## cubic Cu3SO4F (P-43m)
SevenNet-l3i5 (machine-learned potential) results
remark: without LO-TO splitting
highest Γ-point phonon frequency: 924 1/cm

## HgSn2Se3 (I4/mmm)
LDA results
reflectance (589 nm): 58.30 %
n at 589 nm: 3.715
imaginary refractive index (589 nm): 3.662
n at 193 nm: 1.157
imaginary refractive index (193 nm): 1.581

## orthorhombic Ni2Ta (Cmmm)
SevenNet-0 (machine-learned potential) results
average volume per atom: 13.0 Å³ per atom
measured: Ni2Ta (I4/mmm): volume 13.23 Å³/atom (diffraction)

## orthorhombic Bi2CaSr2 (Cmc21), +2% biaxial strain in the (001) plane
PBEsol results
energy difference ΔE with respect to the unstrained lattice: 3.764 meV atom⁻¹
average in-plane normal stress (+ tensile, − compressive): 0.826 GPa

## Pb5SnSe6 (P-3m1), +1% biaxial strain in the (11-20) plane
SevenNet-0 (machine-learned potential) results
energy difference ΔE with respect to the unstrained lattice: 1.238 meV atom⁻¹
average in-plane normal stress (+ tensile, − compressive): 0.656 GPa

## monoclinic ordered Hf0.5Ti0.5GeO4 (C2/m)
PBEsol+U results
theoretical minimum vertical band gap: 1.423 eV

## orthorhombic hafnium disulfide (HfS2) (Pca21)
RS-DDH results
theoretical minimum vertical band gap: 2.039 eV

## orthorhombic zinc silicon phosphide (ZnSiP2) (Pna21), +1.5% uniaxial strain along [100]
r2SCAN results
average volume per atom: 19.1 Å³ per atom

## tetragonal Ga4Ta2Sc (I4/mmm), -0.75% biaxial strain in the (001) plane
r2SCAN results
strain component in the direction normal to (001): 0.406 %

## rhombohedral Sn2Te3 (R-3m), +3.6% biaxial strain in the (0001) plane, other dimensions held
rev-vdW-DF2 results
density of states within about 0.2 eV of the Fermi energy: 0.633 states/eV per atom
average in-plane normal stress (+ tensile, − compressive): 2.535 GPa

## tetragonal TaZr5Si4 (P4/m), +1.2% biaxial strain in the (001) plane
r2SCAN results
a-axis length: 7.059 angstrom
lattice parameter c: 3.696 angstrom
density ρ: 6.757 g/cm³
average distance from each atom to its closest neighbor: 2.639 angstrom
shortest center-to-vertex distance in the Si coordination polyhedron: 2.464 angstrom
longest Si–X distance (X = first-shell neighbor): 2.857 angstrom

## hexagonal AlScMg4O7 (P63/mmc)
rigid-ion Morse (force field) results
Voigt–Reuss–Hill shear modulus: 48.49 GPa
Young's modulus E in the Hill approximation: 131.5 GPa
single-crystal elastic constant C11: 220.9 GPa
single-crystal elastic constant C12: 131.8 GPa
single-crystal elastic constant C13: 101.3 GPa
single-crystal elastic constant C33: 262.0 GPa

## trigonal PtSnHfTe6 (P3m1)
rev-vdW-DF2 results
formation enthalpy: -0.42 eV/atom

## monoclinic NbYPb2O6 (C2/m), on the lattice of Pb2LaNbO6
LMBJ results
theoretical band gap Eg: 3.15 eV

## tetragonal Ga2PdCo2IrMn2 (P-4m2), at 2 GPa
LAK results
total magnetic moment per atom: 1.21 μ_B/atom

## Zr2Ti2MoC4 (Cm)
MS-PBEl results
density of states within about 0.2 eV of the Fermi energy: 0.434 states/eV per atom

## tetragonal Ta2HgO6 (P42/mnm)
SevenNet-l3i5 (machine-learned potential) results
average volume per atom: 13.2 Å³ per atom

## NiHgC6N6 (Fm-3m)
PBEsol results
single-crystal elastic constant C44: 3.92 GPa
polycrystalline Poisson's ratio ν (Hill average): 0.445
isotropic aggregate VP: 5.040 km s⁻¹
isotropic aggregate VS: 1.583 km s⁻¹
Debye temperature from elastic constants: 191.1 K

## rhombohedral Mg2Cd5Se7 (R3m)
HSE06 results
theoretical minimum vertical band gap: 1.827 eV

## monoclinic ordered SrPb2I5.5Br0.5 (Pm)
r2SCAN+rVV10 results
bulk modulus: 13 GPa

## rhombohedral ordered Hg0.75Mg0.25Te (R3m)
LDA results
single-crystal elastic constant C44: 10.51 GPa
polycrystalline Poisson's ratio ν (Hill average): 0.379
isotropic aggregate VP: 3.074 km s⁻¹
isotropic aggregate VS: 1.358 km s⁻¹
Debye temperature from elastic constants: 141.7 K

## monoclinic ordered Hg0.75Zn0.25Se0.75Te0.25 (Pm), on the lattice of Cd3ZnSe3Te
r2SCAN results
average distance from each atom to its closest neighbor: 2.576 angstrom
average Hg-site bond length (4 nearest neighbors): 2.693 angstrom

## wurtzite AlAs (P63mc), +1% uniaxial strain along [0001]
GW (G0W0 from PBE) results
theoretical band gap Eg: 2.24 eV
measured: unstrained AlAs (F-43m): band gap 2.16 eV (298 K)

## tetragonal AlAuTi2 (I4/mmm)
MACE-MPA-0 (machine-learned potential) results
Voigt–Reuss–Hill shear modulus: 52.48 GPa
Young's modulus E in the Hill approximation: 139.9 GPa
single-crystal elastic constant C11: 158.2 GPa
single-crystal elastic constant C12: 117.9 GPa
single-crystal elastic constant C13: 124.9 GPa
single-crystal elastic constant C33: 232.0 GPa